- MgAl2S4 (space group Pnma), +2.25% biaxial strain in the (010) plane: PBEsol average volume per atom 20 Å³/atom [lab value: unstrained MgAl2S4 (Pnma): volume = 19.10 Å³/atom (diffraction)]
- CuPt-ordered Ga2PAs (space group R3m): PBE average volume per atom 22 Å³/atom
- PtNi3Ge2Si2 (space group Pm), +1.5% biaxial strain in the (001) plane: PBE longest center-to-vertex distance in the Pt coordination polyhedron 2.971 Å, out-of-plane strain normal to (001) -1.451 %
- ε-zirconium dihydride: PBE ΔE_f -0.6 eV atom⁻¹ [lab value: formation enthalpy = -38.9 kcal/mol (298 K, oxygen combustion calorimetry)]